Computed values

Task: estimate the HSE06 result for ScBaSiF in No. 129 (+1.5% biaxial strain in the (100) plane).
Answer: lattice parameter c 9.514 Å, density ρ 3.697 g/cc, avg. NN distance rNN 2.694 Å, minimum distance from Ba to its nearest neighbors 2.687 Å, longest Ba–neighbour distance in the first coordination sphere 2.729 Å and ε⊥ (normal to the (100) plane) -0.811 %

Q: What does r2SCAN give for Zn4MgO5 in No. 139 (-0.75% biaxial strain in the (100) plane)?
A: The lattice parameter c is 21.16 Å, the density ρ is 6.329 g/cc, the avg. NN distance rNN is 2.109 Å, the minimum distance from O to its nearest neighbors is 2.089 Å, the longest O–neighbour distance in the first coordination sphere is 2.133 Å and the ε⊥ (normal to the (100) plane) is 0.607 %.

Q: What does rVV10 give for Ta3Se2 in No. 139 (remark: doubtful)?
A: The lattice parameter c is 17.30 Å.

Task: estimate the PBEsol result for CuKTe in No. 194 (remark: doubtful).
Answer: lattice parameter c 10.01 Å
As measured, CuKTe (P63/mmc) has c = 9.95 Å.

Q: What does HSE06 give for Ag2MgGeSe4 in No. 82 (+0.8% uniaxial strain along [100])?
A: The lattice parameter c is 11.38 Å, the density ρ is 4.997 g/cc, the avg. NN distance rNN is 2.475 Å, the minimum distance from Se to its nearest neighbors is 2.374 Å, the longest Se–neighbour distance in the first coordination sphere is 2.707 Å and the mean ε_trans is -0.325 %.

Q: What does r2SCAN give for Ir2Sc3YMg4 in No. 38 (-2.25% biaxial strain in the (010) plane) (remark: doubtful: two programs disagree under PBEsol)?
A: The lattice parameter c is 20.85 Å.

Task: estimate the r2SCAN result for chalcopyrite ZnSiP2 in I-42d (+2% biaxial strain in the (100) plane).
Answer: lattice parameter c 10.66 Å, density ρ 3.345 g/cc, avg. NN distance rNN 2.295 Å, minimum distance from Si to its nearest neighbors 2.266 Å, longest Si–neighbour distance in the first coordination sphere 2.272 Å and ε⊥ (normal to the (100) plane) -1.744 %
In the lab, unstrained ZnSiP2 (I-42d) shows a = 5.4, c = 10.44 Å and a density of 3.39 g/cm³ (X-ray).

Q: What does r2SCAN give for MgB2GeN4 in No. 121 (+1.2% uniaxial strain along [100])?
A: The lattice parameter c is 8.385 Å, the density ρ is 4.261 g/cc, the avg. NN distance rNN is 1.712 Å, the minimum distance from Ge to its nearest neighbors is 1.853 Å, the longest Ge–neighbour distance in the first coordination sphere is 1.853 Å and the mean ε_trans is -0.358 %.

Q: What does r2SCAN give for NiTiSi4 in No. 166 (+0.75% uniaxial strain along [11-20])?
A: The lattice parameter c is 22.68 Å, the density ρ is 4.133 g/cc, the avg. NN distance rNN is 2.353 Å, the minimum distance from Si to its nearest neighbors is 2.272 Å, the longest Si–neighbour distance in the first coordination sphere is 2.976 Å and the mean ε_trans is -0.214 %.

Task: estimate the r2SCAN result for Al4SiC4 in P63mc (+0.75% uniaxial strain along [11-20]).
Answer: lattice parameter c 21.67 Å, density ρ 3.019 g/cc, avg. NN distance rNN 1.937 Å, minimum distance from Al to its nearest neighbors 1.909 Å and mean ε_trans -0.148 %
In the lab, unstrained Al4SiC4 (hexagonal, P63mc) shows a density of 3.03 g/cm³. In the lab, unstrained Al4SiC4 (hexagonal, P63mc) shows a = 3.28, c = 21.7 Å (X-ray diffraction).

Task: estimate the r2SCAN result for CaCs2Cl2I2 in No. 139 (-1.5% uniaxial strain along [100]).
Answer: lattice parameter c 19.20 Å, density ρ 3.663 g/cc, avg. NN distance rNN 3.123 Å, minimum distance from Cs to its nearest neighbors 3.709 Å, longest Cs–neighbour distance in the first coordination sphere 3.913 Å and mean ε_trans 0.351 %

Task: estimate the PBEsol result for ZrF4 in Fdd2 (remark: doubtful).
Answer: lattice parameter c 6.057 Å